Simulation summary

| compound | symmetry | case | theory | remark | result | lab value |
|---|---|---|---|---|---|---|
| tetragonal Cs₂FI | P4/mbm | - | SCAN | - | electron effective mass m* 0.40 mₑ | - |
| monoclinic ordered Ta₀.₅Nb₀.₅C | C2/m | (100)-oriented surface, t_film = 11.0 Å | PBE | - | WF 4.04 eV | - |
| tetragonal intermetallic Ir₄Pt | I4/m | (110)-oriented surface, t_film = 8.6 Å | PBEsol | - | mean nearest-neighbour distance 2.626 Å; slab thickness between the outermost nuclei 7.438 Å; shortest interatomic distance 2.600 Å | - |
| trigonal ordered W₀.₅Mo₀.₅S₂ | P3̄m1 | Bi_{Mo}, 1 of 8 replaced | LDA | doubtful | net spin magnetisation per cell 0.923 Bohr magnetons | - |
| Nb2CAs MAX phase | P63/mmc | - | PBEsol | - | unit-cell parameter a 3.301 Å; c 11.89 Å | a = 3.324 Å (powder, X-ray diffraction) |
| BaSrF2I2 | R-3m | (11-20) surface, 8.5 Å film | PBEsol | - | ionisation energy 5.65 eV | - |
| wurtzite gallium mononitride | P6₃mc | Sn_{Ga}, 1 of 18 replaced | PET-OMAD-S (machine-learned potential) | - | substitutional energy 1.71 eV | - |
| triclinic AlInO₅P | P1 | - | PBEsol | doubtful | electron effective mass m* 1.12 mₑ | - |
| Ta3V2C5 | Immm | (001) surface, 15.3 Å film | PBEsol | - | mean nearest-neighbour distance 2.126 Å; slab thickness between the outermost nuclei 13.70 Å; shortest interatomic distance 2.053 Å | - |
| baddeleyite-type NbNO | P21/c | (001) surface, 5.1 Å film | PBEsol | - | ionisation energy 6.86 eV | - |
| fcc cobalt metal | - | (001)-oriented surface, t_film = 8.7 Å | RPBE | - | DOS within ~0.2 eV of E_F 1.177 states/eV per atom; DOS spin polarization near E_F -77.86 %; highest spin magnetic moment among all atomic sites 1.813 Bohr magnetons | - |
| hexagonal ordered Hf₀.₅Zr₀.₅N | P6̄m2 | (112̄0)-oriented surface, t_film = 6.3 Å | PBEsol | - | DOS within ~0.2 eV of E_F 0.586 states/eV per atom | - |
| monoclinic ordered In₀.₆₂₅Al₀.₃₇₅As₀.₁₂₅P₀.₁₂₅Sb₀.₇₅ | Pm | - | PET-OMat-S (machine-learned potential) | - | longitudinal wave speed c_L in a polycrystal 3.907 km s⁻¹; polycrystalline shear wave velocity 2.169 km s⁻¹; Debye temperature from elastic wave velocities 227.3 K | - |
| Pb2SSe | R-3m | P substituting for Se, 1 in 7 | PBE | - | substitutional energy 1.48 eV | - |
| intermetallic CoCu₂ | - | (001)-oriented film, t ≈ 11 Å, outermost Cu atoms replaced with Ag | PBEsol | - | DOS within ~0.2 eV of E_F 0.826 states/eV per atom; DOS spin polarization near E_F -62.92 %; highest spin magnetic moment among all atomic sites 1.728 Bohr magnetons | - |
| monoclinic intermetallic TiW₄ | C2/m | - | PET-OMat-S (machine-learned potential) | - | bulk elastic modulus 251 GPa | - |
| ordered Al₀.₂₅Ga₀.₇₅Se₀.₅S₀.₅ | - | nanosheet | PBE+D3(BJ) | - | theoretical VBM–CBM gap 2.08 eV | - |
| monoclinic MoSSe | Pm | - | PBE+D3(BJ) | doubtful | electron effective mass m* 0.54 mₑ | - |
| hexagonal aluminium monoxycarbide (Al₂CO) | P6̄m2 | (112̄0)-oriented surface, t_film = 8.6 Å | HSE06@PBE | - | ionisation energy 5.72 eV | - |
| trigonal CuSSeZn | P3m1 | (112̄0)-oriented surface, t_film = 7.6 Å | PET-OMat-S (machine-learned potential) | - | specific surface energy 0.39 J/m2 | - |
| trigonal Pb₃S₂Se | P3̄m1 | (112̄0)-oriented surface, t_film = 4.2 Å | WC | doubtful: it includes the strain energy of another functional's geometry | specific surface energy 0.26 J/m2 | - |
| hexagonal CN₂Nb₃ | P6̄m2 | neutral V_{Nb} (next to 6 N), supercell size: 24 atoms, reference: pure elements | r2SCAN | - | ΔE_f 4.16 eV | - |
| B2 W₀.₅Mo₀.₅ | Pm3̄m | (110)-oriented surface, t_film = 17.8 Å | r2SCAN+rVV10 | doubtful: it includes the strain energy of another functional's geometry | specific surface energy 3.61 J/m2 | - |
| tetragonal intermetallic Ir₂Pd | I4/mmm | In_{Ir}, 1 of 18 replaced | optB86b-vdW | - | DOS within ~0.4 eV of E_F 1.208 states/eV per atom | - |
| trigonal elemental selenium (Se) | P3₁21 | - | HSE06@PBE | - | theoretical largest energy gap near the Fermi level 1.048 eV; theoretical HOMO-LUMO energy gap ΔE_HL 1.048 eV | band gap = 1.84 eV (gray, helical chains) |
| orthorhombic barium germanide (BaGe₅) | Imma | As_{Ge} (site 1 of 3), 3.33% As doping | vdW-DF-cx | - | DOS within ~0.4 eV of E_F 0.295 states/eV per atom | - |
| orthorhombic GeO₄Ti | Cmmm | In_{Ge}, 1 of 4 replaced | PBEsol | - | substitutional energy 2.35 eV | - |
| monoclinic cobalt platinum palladium silicide (Co₂PtPdSi₄) | Pm | Zn_{Co} (next to 2 Co, 2 Pt and 6 Si), 1 of 8 replaced | r2SCAN | - | substitutional energy 1.98 eV | - |
| orthorhombic ordered HgS₀.₂Te₀.₈ | Imm2 | (100)-oriented surface, t_film = 9.1 Å | PBE+D3 | doubtful: it includes the strain energy of another functional's geometry | specific surface energy 0.31 J/m2 | - |
| monoclinic Pt₃Se₅Te | Cm | neutral V_{Se} (site 5 of 5), supercell size: 27 atoms, reference: pure elements | optB88-vdW | doubtful: it includes the strain energy of another functional's geometry | ΔE_f 2.00 eV | - |
| orthorhombic ordered As₂S₂Te₀.₅Se₀.₅ | Imm2 | - | PET-OMat-S+D3(BJ) (machine-learned potential) | doubtful: it relaxed to a cell whose proportions differ from the given one's by over 8% | atomic volume 24.8 Å³ per atom | - |
| hexagonal intermetallic Ti₃Pb | P6₃/mmc | Mg_{Pb}, 25% Mg doping, +1.2% biaxial strain in the (0001) plane | PBEsol | - | unit-cell parameter a 5.974 Å; c 4.693 Å; avg. dopant–NN distance (12 neighbors) 2.957 Å; change in average atomic volume -0.238 % | - |